With DFT-r2SCAN, we obtain for Ru9Ni intermetallic (#187) (ε_biax = -1.2% in the (0001) plane) a density of states within about 0.2 eV of the Fermi energy of 0.855 states/eV per atom, an energy difference ΔE with respect to the unstrained lattice of 8.703 meV/atom and a mean in-plane stress (negative in compression) of -8.745 GPa. Calculations on Ni2CuIn4 intermetallic (#166) with SevenNet-0 (machine-learned potential) (remark: without LO-TO splitting) yield a maximum zone-center phonon frequency (no LO-TO splitting) of 219 1/cm. Calculations on Ru4Co2PdNi (Amm2) with DFT-PBEsol yield an isotropic aggregate V_P of 6.137 km s⁻¹, a transverse acoustic velocity v_T in polycrystalline form of 3.221 km s⁻¹ and a Debye temperature (elastic) of 463.3 K. With DFT-r2SCAN, we obtain for Mg4La4Li3CdIn4 (#215) an atomic volume of 25.6 Å^3/atom. Calculations on hexagonal GeSb4Te7 (+6.75% shear, axes [11-20] and [1-100]) with r2SCAN+rVV10 yield an average nearest-neighbor distance of 2.973 Å, a shortest Sb–neighbor distance in the first coordination shell of 2.958 Å and a maximum first-shell bond length around antimony of 3.191 Å. Calculations on BaZrO3 (Pm-3m) (on the lattice of BaNpO3) with PBEsol+U yield a Hill shear modulus of 63.37 GPa, an E_VRH of 147.7 GPa, a single-crystal elastic constant C11 of 146.7 GPa, a single-crystal elastic constant C12 of 36.89 GPa and a single-crystal elastic constant C44 of 69.74 GPa. Experimentally, unstrained BaZrO3 (Pm-3m) has a shear modulus of 97.2 GPa (polycrystal, 96% dense, 298 K) and a Young's modulus of 240.5 GPa (polycrystal, 96% dense, 298 K). Calculations on a 2D form of tungsten molybdenum rhenium sulfide WMo2ReS8 (ε = +2% along the shortest lattice translation, zero transverse strain) with DFT-r2SCAN yield an average nearest-neighbor distance of 2.395 Å, a thickness excluding van der Waals radii of 3.064 Å, a shortest S–neighbor distance in the first coordination shell of 2.380 Å and a maximum first-shell bond length around sulfur of 2.428 Å. Calculations on the strontium lanthanum zinc silicide SrLaZn2Si2 (#164) with DFT-PBEsol yield a wavenumber of the lowest-lying optical phonon at the Brillouin zone centre (negative if imaginary) of 94.84 1/cm. With DFT-r2SCAN, we obtain for chalcopyrite BeCN2 (#122) a bulk elastic modulus of 330 GPa. Calculations on Cs2CdGeTe4 (#121) with CAM-B3LYP yield a calculated smallest direct gap of 4.592 eV. With DFT-r2SCAN, we obtain for Pd2Sn3 intermetallic (#194) (ε_biax = -3% in the (10-10) plane) a calculated band gap of 0.00 eV. With DFT-r2SCAN, we obtain for Fe7Ga intermetallic (#139) (in the Fe7Sn lattice) an average nearest-neighbor distance of 2.534 Å and a mean bond length between the Ga site and its 14 nearest neighbours of 2.730 Å. With DFT-r2SCAN, we obtain for the hafnium molybdenum tungsten oxide Hf2MoWO10 (#6) (+1% biaxial strain in (001), no Poisson relaxation) (remark: doubtful) a CBM effective mass of 0.96 m_e. With PET-OMat-S (machine-learned potential), we obtain for the sodium lutetium scandium telluride Na2LuScTe4 (#10) (remark: without LO-TO splitting) a maximum zone-center phonon frequency (no LO-TO splitting) of 212 1/cm. With rVV10, we obtain for CF3I (Cmce) (at 1.5 GPa) (remark: without LO-TO splitting) a maximum zone-center phonon frequency (no LO-TO splitting) of 1093 1/cm. Calculations on Cd2SbPO6 (#63) with DFT-HSE06 yield a CBM effective mass of 0.79 m_e. With DFT-r2SCAN, we obtain for BaMgPb (P4/nmm) a calculated density of 5.973 g/cc, an average nearest-neighbor distance of 3.258 Å, a cell length a of 4.988 Å, a c of 8.242 Å and a mean bond length between the Mg site and its 4 nearest neighbours of 3.062 Å. Calculations on the lead zinc telluride PbZnTe2 (#160) (ε_biax = -2% in the (0001) plane) with SG4 yield a hole eff. mass (directional harmonic avg.) of 0.393 m_e. With GW (G0W0@r2SCAN), we obtain for Rb2CdGeSe4 (I-4) (+4.5% shear strain between [100] and [001]) a calculated smallest direct gap of 2.986 eV. With r2SCAN+D3(BJ), we obtain for C12H4N2Se2 (#2) a calculated density of 2.173 g/cc, an average nearest-neighbor distance of 1.263 Å, a cell length a of 3.885 Å, a length of lattice vector b of 7.883 Å, a c of 16.98 Å and a mean bond length between the Se site and its 2 nearest neighbours of 1.851 Å. With DFT-PBEsol, we obtain for the magnesium hafnium oxide MgHfO3 (#99) (remark: without LO-TO splitting) a maximum zone-center phonon frequency (no LO-TO splitting) of 655 1/cm. With optB88-vdW, we obtain for LaNiAl intermetallic (#187) an atomic volume of 22.1 Å^3/atom. Calculations on In2Al3PAs4 (Imm2) with vdW-DF-cx yield a calculated band gap of 1.16 eV. With DFT (LDA), we obtain for C4F6 (#166) (pressurized to 3 GPa) (remark: doubtful) a hole eff. mass (directional harmonic avg.) of 6.722 m_e. With DFT-PBEsol, we obtain for the tantalum phosphide Ta2P (#140) a density of states within about 0.2 eV of the Fermi energy of 0.704 states/eV per atom, a Hill shear modulus of 88.66 GPa, an E_VRH of 236.5 GPa, a single-crystal elastic constant C11 of 408.2 GPa, a single-crystal elastic constant C12 of 185.3 GPa and a single-crystal elastic constant C13 of 175.9 GPa. With HISS, we obtain for B2 CoGa (pressurized to 5 GPa) an atomic volume of 11.0 Å^3/atom. Experiment gives CoGa (Pm-3m) at ambient pressure a volume of 11.98 Å³/atom (diffraction). With HSEsol, we obtain for Na2Mg2AsP (#115) (in the Na2Cd2AsP lattice) a calculated smallest direct gap of 1.797 eV. With DFT-r2SCAN, we obtain for SnZnSSe (#186) (in the HgZnSSe lattice) a calculated smallest direct gap of 1.168 eV. Calculations on Sr2PtAl (R3m) (+2.4% biaxial strain in the (0001) plane, other dimensions held) with DFT-HSE06 yield a calculated band gap of 0.00 eV. With MACE-MPA-0 (machine-learned potential), we obtain for TiCoCu intermetallic (#107) a Hill shear modulus of 65.66 GPa, an E_VRH of 174.8 GPa, a single-crystal elastic constant C11 of 215.4 GPa, a single-crystal elastic constant C12 of 167.5 GPa, a single-crystal elastic constant C13 of 120.1 GPa and a single-crystal elastic constant C33 of 307.5 GPa. With DFT-r2SCAN, we obtain for cubic CsPbCl3 (Pm-3m) (+1% uniaxial strain along [110]) a calculated band gap of 2.44 eV. With TPSSh, we obtain for the zirconium platinum sulfide ZrPtS4 (#10) (uniaxially strained by +1% along [001], zero transverse strain) a calculated smallest direct gap of 1.677 eV.